At the DFT-LDA level, the (010) surface plane of ordered Sc₀.₅Al₀.₅N (Pna2₁) (t_film = 6.8 Å) shows an ionization potential of 4.7 eV.
According to HSE03, the (010) surface plane of SnO₂ (Pbca) (t_film = 4.8 Å) has a calculated smallest direct gap of 3.733 eV. Experimentally, bulk SnO2 (P42/mnm) has a band gap of 3.6 eV (300 K, optical).
According to rev-vdW-DF2, ordered GeS₀.₅Se₀.₅ (Pmn2₁) has a lattice constant a of 3.792 Å, a lattice constant b of 10.83 Å, a lattice constant c of 4.330 Å, a density of 4.786 g/cm³, a mean distance to the nearest neighbour of 2.512 Å and a mean distance from Se to its 3 nearest neighbours of 2.584 Å.
According to HSE06@PBE, beta-NaFeO2-type LiGaS₂ has a calculated band gap of 4.1 eV. As measured, it has a band gap of 4.15 eV.